monoclinic Ge7Si3 (space group Cm), neutral germanium-site vacancy (site 3 of 4), 30 atoms/cell; GGA-PBEsol; average nearest-neighbor outward relaxation at the defect site -0.422 Å; largest displacement of a host atom 0.485 Å
B20 ReSi, cadmium incorporated on the rhenium sublattice, site fraction 1/16; GGA-PBEsol; lattice parameter a 4.784 Å; doped-site bond distance d_avg, averaged over the 13 nearest neighbours 2.788 Å; change in average atomic volume 1.271 %
rock-salt ScN (space group Fm-3m), (001) surface, 8.9 Å film; GGA-PBEsol; workfunction 3.56 eV
rock-salt CaSe (space group Fm-3m); MACE-MPA-0 (machine-learned potential); cell volume per atom 26.7 Å3/atom
trigonal Cu3In2GaS3Se3 (space group P31m); GGA-PBE (remark: doubtful: it includes the strain energy of another functional's geometry); formation energy referenced to the P3m1 phases of CuInSSe and CuGaSSe -3.053 meV atom⁻¹
rhombohedral MoSTe (space group R3m), free-standing 2D crystal, 1-layer; r²SCAN+D3(BJ); energy of cleavage 0.55 J/m²
tetragonal MgAg2SnS4 (space group I-4); GGA-PBEsol; lattice parameter a 5.743 Å; unit cell dimension c 11.25 Å
chalcopyrite NaPN2 (space group I-42d); GGA-PBEsol; cell volume per atom 10.8 Å3/atom; vs experiment: volume = 10.78 Å³/atom (diffraction)
Sb2Te3, sheet; RPBE; VBM depth below vacuum 4.96 eV
rhombohedral TiTaW2Mo4 (space group R-3m), manganese incorporated on the titanium sublattice, site fraction 1/4; LDA; lattice parameter a 4.412 Å; unit cell dimension c 21.61 Å; doped-site bond distance d_avg, averaged over the 8 nearest neighbours 2.663 Å; change in average atomic volume -0.725 %
orthorhombic CoNiGe2 (space group Pmc21); r²SCAN; cell volume per atom 13.1 Å3/atom
trigonal In2PAs (space group P3m1), neutral phosphorus-site vacancy, 36-atom supercell, elemental reference states; PET-OMat-S+D3(BJ) (machine-learned potential); formation energy 2.20 eV
Ta6CN2 (space group P312), neutral N vacancy (site 1 of 2), 27-atom cell; r²SCAN; electronic density of states near the Fermi level (within about 0.4 eV) 0.426 states/eV per atom
orthorhombic MgZn2O3(1 0 0) surface (space group Cmc21), 14.6 Å thick layer; GGA-PBEsol; E_surf 1.09 J/m²
orthorhombic Zn2SiO4(0 1 0) surface (space group Pbam), 14.0 Å thick layer; LDA; EA 3.52 eV
rutile NiF2 (space group P42/mnm), sulfur incorporated on the fluorine sublattice, doped at 1 in 16, biaxially strained by -0.8% in the (001) plane; r²SCAN+rVV10; total spin magnetic moment of the cell 1 Bohr magnetons; largest single-site spin moment (m_max) 1.700 Bohr magnetons
trigonal MoCrC2(10-10) surface (space group P-3m1), 9.7 Å thick layer; GGA-PBE (remark: doubtful); electronic density of states near the Fermi level (within about 0.2 eV) 0.542 states/eV per atom
rhombohedral GeBi2Te4 (space group R3m); r²SCAN+rVV10 (remark: doubtful); conduction-band effective mass 0.69 m_e
cubic Co(0 0 1) surface (space group Fm-3m), 15.6 Å thick layer; rev-vdW-DF2 (remark: doubtful: it includes the strain energy of another functional's geometry); E_surf 2.88 J/m²; vs experiment: Co (Fm-3m): mean surface energy = 2.282 J/m² (high temperature, near melting point)
orthorhombic GeAsSe (space group Pnna), free-standing 2D crystal, 1-layer; PBEsol+D3(BJ); EA 3.81 eV
trigonal Zn2SSe(11-20) surface (space group P3m1), 9.6 Å thick layer; BLYP+D3; EA 2.97 eV
trigonal SiWN2(11-20) surface (space group P3m1), 7.2 Å thick layer; GGA-PBE; electronic density of states near the Fermi level (within about 0.2 eV) 0.194 states/eV per atom
rhombohedral Ca2PI(11-20) surface (space group R-3m), 17.2 Å thick layer; r²SCAN; VBM depth below vacuum 3.95 eV
Ba3SrHg2Bi4 (space group Cm); MACE-MPA-0 (machine-learned potential); isotropic shear modulus μ (Hill approximation) 10.06 GPa; modulus of elasticity (Hill average) 26.41 GPa; Γ-point frequency of the computational cell's topmost phonon branch 112.8 cm-1; formation energy referenced to the Ibam phases of Ba2HgBi2 and Sr2HgBi2 5.907 meV atom⁻¹; ν (Hill average) 0.312; polycrystalline P-wave velocity 2.268 km s⁻¹